First-principles data

[HSE] NaLi2CuZrSe4 (P-42m): calculated minimum direct band gap = 3.407 eV
[r²SCAN] beta-HGaO2: cell volume per atom = 8 Å3/atom [lab value: HGaO2 (Pnma): volume 8.21 Å³/atom (303 K, diffraction)]
[GFN1-xTB (tight binding)] gallium aluminum nitride Ga3AlN4 (P-43m), +1.6% biaxial strain in the (001) plane, other dimensions held: E_strain = 4.348 meV/atom, average in-plane stress (tensile positive) = 3.256 GPa
[GGA-PBEsol] gallium selenide GaSe, ultrathin sheet, +2% biaxial strain in its plane: wavenumber of the lowest-lying optical phonon at the Brillouin zone centre (negative if imaginary) = 53.32 1/cm
[GGA-PBEsol] Pd9In2Sn intermetallic (P-3m1): calculated band gap Eg = 0.0 eV
[GGA-PBEsol] tungsten chromium aluminum nitride W2CrAlN2 (P4mm): cell volume per atom = 11 Å3/atom
[GGA-PBE] CuAl intermetallic (Pm-3m), on the lattice of NiAl: mean distance to the closest neighbouring atom = 2.507 Å, average distance from the Cu site to its 8 nearest neighbors = 2.507 Å
[GGA-PBE] lead zirconium niobium oxide Pb2ZrNbO6 (P4/mmm), -2.25% uniaxial strain along [001]: average strain perpendicular to the loading direction = 0.640 %
[GGA-PBEsol] strontium iron nickel oxide Sr2FeNiO6 (Fm-3m): ρ_calc = 5.953 g/cm^3, mean distance to the closest neighbouring atom = 2.034 Å, length of lattice vector a = 7.550 Å, average distance from the Ni site to its 6 nearest neighbors = 1.904 Å
[LAK] tantalum niobium nitride TaNb2N3 (P-6m2): average DOS within approximately ±0.2 eV of the Fermi level = 0.045 states/eV per atom
[MACE-MPA-0 (machine-learned potential)] TaW2B6 (P6/mmm): cell volume per atom = 9 Å3/atom
[DFT-LDA] Zr2CN (P4/mmm): average DOS within approximately ±0.2 eV of the Fermi level = 0.247 states/eV per atom, average vF = 8.022 10⁵ m/s
[GGA-PBE] Ca4AsNbS8 (C2/m), on the lattice of Ca4SbNbS8: mean distance to the closest neighbouring atom = 2.582 Å, average distance from the As site to its 6 nearest neighbors = 2.592 Å
[GW (G0W0@LDA)] hafnium zirconium oxide HfZrO4 (P-4m2): calculated band gap Eg = 6.1 eV
[PBE+D4] sodium indium oxide NaInO2 (R-3m): cell volume per atom = 16 Å3/atom
[GGA-PBE] MnGa4 intermetallic (Im-3m), -1% uniaxial strain along [110]: highest spin magnetic moment among all atomic sites = 1.194 μ_B, E_strain = 0.820 meV/atom, uniaxial normal stress (compression negative) = -1.495 GPa [lab value: unstrained MnGa4 (cubic PtHg4 type, Im-3m): ordered moment 0.8 μB (for Mn, 1.5 K, neutron powder diffraction)]